CdCu2Se2SiTe2 (space group Fmm2, orthorhombic) | DD-r2SCANH with spin-orbit coupling | excess of the least direct gap over the band gap by DD-r2SCANH 0.00 eV
Mn5O12Si3 (space group C2/c, monoclinic) | r²SCAN | formation energy -2.4 eV/atom
Cd2CuGaTe4 (space group I-4, tetragonal), carriers: electrons | HSE06 | electron mass in HSE06, in the lightest direction 0.10 mₑ | electron mass in HSE06, in the heaviest direction 0.10 mₑ | assured density-of-states mass of the electrons in HSE06 0.09 mₑ | complexity factor of the electrons in HSE06 0.9 | assured complexity factor of the electrons in HSE06 0.9 | least vertical distance from the electrons' band to the next, near its edge, in HSE06 1.39 eV
C2TaV2 (space group R-3m, rhombohedral) | GGA-PBEsol | density 9.36 g/cm³ | energy above competing phases 64 meV/atom | states at Fermi level 0.51 per eV per atom
Pd4Ti3 (space group Cmcm, orthorhombic) | r²SCAN | volume 15 Å³/atom
calcite-type BO3V (space group R-3c, rhombohedral) | r2SCAN+U+rVV10 | largest atomic moment 1.60 μB | magnetisation 0.52 T | lead of parallel spins over the best other order 7 meV per magnetic atom [observed: net moment 0.362 μB/atom (from static magnetisation)]
BCu2InSe4 (space group I-4, tetragonal) | r2SCAN+rVV10 | calculated band gap 1.0 eV
CaO8Sb4 (space group P-1, triclinic) | r²SCAN | volume 16 Å³/atom